Relaxed structures from a DFT study of 2H-MoSe2 (P63/mmc) with Cl on 6.25% of the Se sites (2.0×10²¹ cm⁻³); bulk layered crystal, periodic array of neutral dopants, at the undoped r2SCAN+rVV10 lattice

They can include metastable forms, forms that only their symmetry keeps from distorting, and reference structures, such as a clean host or a free molecule. Many lattices were held, and may come from another functional.

A doped cell (1 Cl, 8 Mo and 15 Se atoms, net moment 1 μB), relaxed in r2SCAN+rVV10 on the undoped crystal's lattice:
24
Lattice="3.3053 -5.725 0 -6.6107 0 0 0 0 -13.0926" pbc="T T T"
Se -1.652 -4.77 -11.475
Se 1.652 -4.77 -11.475
Se -3.305 -1.908 -11.475
Se 0 -1.909 -11.474
Mo -3.305 -3.818 -9.815
Mo 0 -3.816 -9.813
Mo -4.958 -0.954 -9.813
Mo -1.653 -0.954 -9.813
Se -1.653 -4.77 -8.153
Se 1.653 -4.77 -8.153
Se -3.305 -1.911 -8.153
Se 0 -1.908 -8.152
Cl -3.305 -3.922 -4.959
Se 0 -3.814 -4.936
Se -4.947 -0.975 -4.937
Se -1.664 -0.975 -4.937
Mo -1.655 -4.781 -3.291
Mo 1.655 -4.781 -3.291
Mo 0 -1.905 -3.28
Mo -3.305 -1.858 -3.224
Se -3.305 -3.796 -1.63
Se 0 -3.83 -1.635
Se -4.965 -0.922 -1.6
Se -1.646 -0.922 -1.6
